## tetragonal CrCoPt6 in P4mm, +2% biaxial strain in (001), no Poisson relaxation
r²SCAN results
density of states within about 0.4 eV of the Fermi level: 1.022 states/eV per atom
largest spin moment on one atom: 3.354 μB
energy relative to the unstrained cell: 18.04 meV/atom
mean in-plane stress, positive in tension: 9.267 GPa

## triclinic Sr6FeCoC8 in P-1
BEEF-vdW results
density of states within about 0.4 eV of the Fermi level: 0.349 states/eV per atom
spin polarisation near the Fermi level: -20.89 %
largest spin moment on one atom: 1.159 μB

## IrMn in P4/mmm, +1.5% biaxial strain in the (001) plane
BEEF-vdW results
density of states within about 0.4 eV of the Fermi level: 1.116 states/eV per atom
largest spin moment on one atom: 2.710 μB
magnetocrystalline anisotropy (positive for an easy axis): 1.135 meV/atom
magnetocrystalline anisotropy per volume (positive for an easy axis): 13.29 MJ/m³
orbital moment of the most magnetic element: 0.087 μB
energy relative to the unstrained cell: 5.204 meV/atom

## CsPrCdSe3 in Cmcm, -3% biaxial strain in the (001) plane
PBEsol results
density of states within about 0.4 eV of the Fermi level: 0.936 states/eV per atom
spin polarisation near the Fermi level: 99.99 %
largest spin moment on one atom: 2.027 μB
mean in-plane stress, positive in tension: -1.794 GPa

## tetragonal MnPt3 in P4/mmm
PBEsol results
density of states within about 0.4 eV of the Fermi level: 0.904 states/eV per atom
largest spin moment on one atom: 3.250 μB
experiment: MnPt3 (Pm-3m): ordered moment 3.6 μB (for Mn, 77 K, neutron diffraction with magnetization)

## hexagonal CoAl6Ge2 in P-62c
r²SCAN results
density of states within about 0.4 eV of the Fermi level: 0.410 states/eV per atom

## Ni5Si in Cmmm, spins ferromagnetic
r²SCAN results
density of states within about 0.4 eV of the Fermi level: 0.818 states/eV per atom
spin polarisation near the Fermi level: -44.81 %
largest spin moment on one atom: 0.406 μB

## monoclinic Mo4Rh8Co3Ru in Cm
r²SCAN+rVV10 results
density of states within about 0.4 eV of the Fermi level: 0.625 states/eV per atom
spin polarisation near the Fermi level: 3.30 %
largest spin moment on one atom: 1.703 μB

## Co8ZnInAl6 in Fmmm
optPBE-vdW results
density of states within about 0.4 eV of the Fermi level: 0.460 states/eV per atom

## BaSrCo4O8 in P-31m, on the lattice of BaSrFe4O8
LDA results
density of states within about 0.4 eV of the Fermi level: 0.956 states/eV per atom
spin polarisation near the Fermi level: -8.53 %
largest spin moment on one atom: 1.645 μB

## La2Pd2ZnCd in P-3m1
mBEEF results
density of states within about 0.4 eV of the Fermi level: 0.704 states/eV per atom

## Ti2Nb4Mo8AlAg in C2/m, +0.8% uniaxial strain along [100]
PBEsol results
density of states within about 0.4 eV of the Fermi level: 0.975 states/eV per atom
energy relative to the unstrained cell: 0.668 meV/atom
uniaxial stress, positive in tension: 1.773 GPa

## C14 TaCo2
LAK results
density of states within about 0.4 eV of the Fermi level: 1.250 states/eV per atom

## orthorhombic Ba6Zn2HgIn3 in Immm, applied [010]–[100] shear of +6.75%
r²SCAN+SOC results
density of states within about 0.4 eV of the Fermi level: 0.746 states/eV per atom

## As8Te3 in R-3m, at 0.5 GPa
r²SCAN+D3(BJ) results
remark: doubtful: the k-mesh, or the interpolation on it, may be too coarse
density of states within about 0.4 eV of the Fermi level: 0.191 states/eV per atom

## Sr2CaMgCu4Sb4 in C2/m
r²SCAN results
density of states within about 0.4 eV of the Fermi level: 0.087 states/eV per atom